Task: estimate the MACE-MPA-0 (machine-learned potential) result for LaBiAl2O6 (space group Imm2) (remark: without LO-TO splitting).
Answer: highest phonon wavenumber at q = 0 (without LO–TO splitting) 722 cm-1

Task: estimate the MACE-MPA-0 (machine-learned potential) result for MgLaLuO4 (space group I4mm) (remark: without LO-TO splitting).
Answer: highest phonon wavenumber at q = 0 (without LO–TO splitting) 762 cm-1

Q: What does Tersoff (force field) give for ordered Ge0.375Si0.625 (space group P3m1) (biaxially strained by -0.5% in the (0001) plane) (remark: without LO-TO splitting)?
A: The highest phonon wavenumber at q = 0 (without LO–TO splitting) is 517 cm-1.

Task: estimate the r2SCAN result for SrLaAlO4 (strontium lanthanum aluminate) (space group I4mm) (remark: without LO-TO splitting).
Answer: highest phonon wavenumber at q = 0 (without LO–TO splitting) 666 cm-1

Q: What does PBEsol give for In2O3 (indium oxide) (space group P-3m1) (remark: doubtful; without LO-TO splitting)?
A: The highest phonon wavenumber at q = 0 (without LO–TO splitting) is 518 cm-1.
Experimentally, In2O3 (cubic bixbyite, Ia-3) has a highest zone-centre phonon of 636.2 cm⁻¹ (single crystal, 10 K, Raman spectroscopy).

Task: estimate the MACE-MPA-0 (machine-learned potential) result for Hf2Zr2C3N (space group R3m) (remark: without LO-TO splitting).
Answer: highest phonon wavenumber at q = 0 (without LO–TO splitting) 646 cm-1

Task: estimate the PBEsol result for Sn2Zn3As2O2 (space group I4/mmm) (remark: without LO-TO splitting).
Answer: highest phonon wavenumber at q = 0 (without LO–TO splitting) 484 cm-1

Q: What does SevenNet-0 (machine-learned potential) give for Zr5C2N3 (space group C2/m) (remark: without LO-TO splitting)?
A: The highest phonon wavenumber at q = 0 (without LO–TO splitting) is 579 cm-1.

Q: What does MACE-MPA-0 (machine-learned potential) give for ordered Ge0.125Si0.875 (space group P-43m) (uniaxial ε_[111] = +2%, ε⊥ = 0) (remark: without LO-TO splitting)?
A: The highest phonon wavenumber at q = 0 (without LO–TO splitting) is 402 cm-1.

Task: estimate the PBE result for a 2D form of ordered Hf0.5Zr0.5SSe (+2% in-plane biaxial strain) (remark: without LO-TO splitting).
Answer: highest phonon wavenumber at q = 0 (without LO–TO splitting) 290 cm-1

Task: estimate the CHGNet 0.3.0 (machine-learned potential) result for L21 ScAg2In (remark: without LO-TO splitting).
Answer: highest phonon wavenumber at q = 0 (without LO–TO splitting) 143 cm-1

Q: What does GFN1-xTB (tight binding) give for AlB5P6 (space group Cm) (remark: without LO-TO splitting)?
A: The highest phonon wavenumber at q = 0 (without LO–TO splitting) is 766 cm-1.

Q: What does PBEsol give for RePdAgIn (space group F-43m) (at 4 GPa) (remark: without LO-TO splitting)?
A: The highest phonon wavenumber at q = 0 (without LO–TO splitting) is 173 cm-1.

Task: estimate the SevenNet-0 (machine-learned potential) result for LaYSc2O6 (space group P4/mmm) (remark: without LO-TO splitting).
Answer: highest phonon wavenumber at q = 0 (without LO–TO splitting) 767 cm-1

Task: estimate the optB88-vdW result for Al2Se2Te (space group R3m) (remark: without LO-TO splitting).
Answer: highest phonon wavenumber at q = 0 (without LO–TO splitting) 339 cm-1

Q: What does r2SCAN give for Na3CuBr4 (space group P-43m) (remark: without LO-TO splitting)?
A: The highest phonon wavenumber at q = 0 (without LO–TO splitting) is 185 cm-1.

Task: estimate the PBE+D3(BJ) result for alpha-mercuric iodide (space group P42/nmc) (biaxially strained by -1.2% in the (001) plane) (remark: without LO-TO splitting).
Answer: highest phonon wavenumber at q = 0 (without LO–TO splitting) 134 cm-1
Measurements on unstrained HgI2 (red, P42/nmc) find a highest zone-centre phonon of 144 cm⁻¹ (single crystal, B1g mode; some weaker modes not observed, Raman).

Task: estimate the MACE-MPA-0 (machine-learned potential) result for NbZrTi2O8 (space group I-4m2) (remark: without LO-TO splitting).
Answer: highest phonon wavenumber at q = 0 (without LO–TO splitting) 875 cm-1

Q: What does PET-MAD-S 1.6 (machine-learned potential) give for W2MoN3 (space group P-6m2) (biaxially strained by +1% in the (0001) plane) (remark: without LO-TO splitting)?
A: The highest phonon wavenumber at q = 0 (without LO–TO splitting) is 493 cm-1.

Task: estimate the PBE result for HfSnS4 (space group Imma) (remark: without LO-TO splitting).
Answer: highest phonon wavenumber at q = 0 (without LO–TO splitting) 321 cm-1

Task: estimate the PET-MAD-S 1.6 (machine-learned potential) result for CdPbAs2 (space group P-4m2) (remark: without LO-TO splitting).
Answer: highest phonon wavenumber at q = 0 (without LO–TO splitting) 198 cm-1

Task: estimate the PET-OMAD-S (machine-learned potential) result for ordered Si0.5Ge0.5 (space group I-4m2) ((001) in-plane biaxial strain of -2.4%, no out-of-plane cell relaxation) (remark: without LO-TO splitting).
Answer: highest phonon wavenumber at q = 0 (without LO–TO splitting) 495 cm-1
When Si0.5Ge0.5 (diamond-type random alloy, Fd-3m) is measured, the highest zone-centre phonon is 490 cm⁻¹ (film, 300 K, Raman scattering).

Q: What does MACE-MPA-0 (machine-learned potential) give for Cs2CuYBr6 (space group Fm-3m) (remark: without LO-TO splitting)?
A: The highest phonon wavenumber at q = 0 (without LO–TO splitting) is 170 cm-1.

Q: What does rVV10 give for monoclinic arsenic telluride (remark: without LO-TO splitting)?
A: The highest phonon wavenumber at q = 0 (without LO–TO splitting) is 181 cm-1.
Experiment gives As2Te3 (C2/m) a highest zone-centre phonon of 200 cm⁻¹ (alpha, monoclinic, powder, 300 K, Raman spectroscopy).

Q: What does PBEsol give for LaSe (space group Fm-3m) (on the lattice of LaTe) (remark: without LO-TO splitting)?
A: The highest phonon wavenumber at q = 0 (without LO–TO splitting) is 129 cm-1.

Q: What does r2SCAN give for L12 CrPt3 (space group Pm-3m) (remark: without LO-TO splitting)?
A: The highest phonon wavenumber at q = 0 (without LO–TO splitting) is 210 cm-1.

Task: estimate the PET-OMat-S (machine-learned potential) result for AuInTe2 (space group P3m1) (remark: without LO-TO splitting).
Answer: highest phonon wavenumber at q = 0 (without LO–TO splitting) 159 cm-1

Task: estimate the PET-OMat-S (machine-learned potential) result for Fe7Co (space group Cmmm) (remark: without LO-TO splitting).
Answer: highest phonon wavenumber at q = 0 (without LO–TO splitting) 305 cm-1

Q: What does MACE-MPA-0 (machine-learned potential) give for GeBiSbTe4 (space group I-4m2) (remark: without LO-TO splitting)?
A: The highest phonon wavenumber at q = 0 (without LO–TO splitting) is 113 cm-1.

Task: estimate the PBEsol result for GaAl2Sb3 (space group I-4m2) (ε_[001] = -0.5%, uniaxial) (remark: without LO-TO splitting).
Answer: highest phonon wavenumber at q = 0 (without LO–TO splitting) 334 cm-1

Q: What does PBEsol give for ordered Ge0.75Si0.25 (space group R3m) (sheared by +2.4% between the [0001] and [11-20] axes) (remark: without LO-TO splitting)?
A: The highest phonon wavenumber at q = 0 (without LO–TO splitting) is 398 cm-1.

Q: What does PBE give for MgCdZnO3 (space group P3m1) (ε_[1-100] = -0.75%, uniaxial) (remark: without LO-TO splitting)?
A: The highest phonon wavenumber at q = 0 (without LO–TO splitting) is 510 cm-1.